First-principles data

monoclinic ZrO2, +3% isotropic strain within the (001) plane by BLYP => theoretical minimum vertical band gap 3.643 eV; vs measured: unstrained ZrO2 (monoclinic, P21/c): smallest direct gap = 5.3 eV (electron energy loss spectroscopy)
orthorhombic FeS2, under uniaxial strain of +1.6% in the [001] direction, other dimensions fixed by GW (G0W0@PBE) => theoretical minimum vertical band gap 1.018 eV
WMoS2Se2 in Pm, monoclinic, uniaxial strain ∥ [100]: +3% by PBE0 => theoretical minimum vertical band gap 2.718 eV; vs measured: WMoS2Se2 (alloy, P63/mmc): optical gap = 1.74 eV (nanostructure, UV-Vis absorbance)
NaNbS2 in P63/mmc, hexagonal, (0001) biaxial strain, ε∥ = -2.25%, ε⊥ = 0 by GW (G0W0@PBE) => theoretical minimum vertical band gap 1.889 eV
Al3PAsSb in Cm, monoclinic by GGA-PBE => theoretical minimum vertical band gap 0.627 eV
ZrPtS4 in P2/m, monoclinic by GW (G0W0@PBE) (remark: doubtful: the step to a band edge, which was taken from another method's bands, may not hold here) => theoretical minimum vertical band gap 1.306 eV
Li2HfWO6 in R3, rhombohedral, uniaxial strain ∥ [0001]: +2.4% by HSE06@PBE => theoretical minimum vertical band gap 4.857 eV
SnGe2Te3 in P-3m1, trigonal by LDA (remark: doubtful: the gap is so narrow that the bands may be crossed or inverted) => theoretical minimum vertical band gap 0.179 eV
SrTiO3 in Amm2, orthorhombic, at 1.5 gigapascals by GW (G0W0@PBE) => theoretical minimum vertical band gap 3.729 eV; vs measured: SrTiO3 (cubic perovskite) at ambient pressure: smallest direct gap = 3.75 eV (Γ-Γ)
wurtzite ZnS in P63mc, hexagonal by GW (G0W0@PBE) => theoretical minimum vertical band gap 3.382 eV; vs measured: band gap = 3.91 eV (2H, 2 K, gap at Gamma)
Ga3AlO6 in R3, rhombohedral, +1.5% isotropic strain within the (0001) plane by PBE0@PBE => theoretical minimum vertical band gap 5.138 eV; vs measured: Al0.5Ga1.5O3 (alloy, monoclinic beta, C2/m): band gap = 5.15 eV (film, XPS energy loss onset)
YLuTaNbO8 in P2, monoclinic by HSEsol => theoretical minimum vertical band gap 5.273 eV
Sc2O2Te in I4/mmm, tetragonal by GGA-PBE (remark: doubtful: the gap is so narrow that the bands may be crossed or inverted) => theoretical minimum vertical band gap 1.766 eV
HfZrS4 in P-3m1, trigonal, under uniaxial strain of -2.4% in the [1-100] direction, other dimensions fixed by GW (G0W0@PBE) => theoretical minimum vertical band gap 2.313 eV
zinc-blende InP in F-43m, cubic by LDA => theoretical minimum vertical band gap 0.670 eV; vs measured: band gap = 1.34 eV (298 K)
YCl3, two-dimensional (2D) nanosheet by HSE06@PBE => theoretical minimum vertical band gap 6.754 eV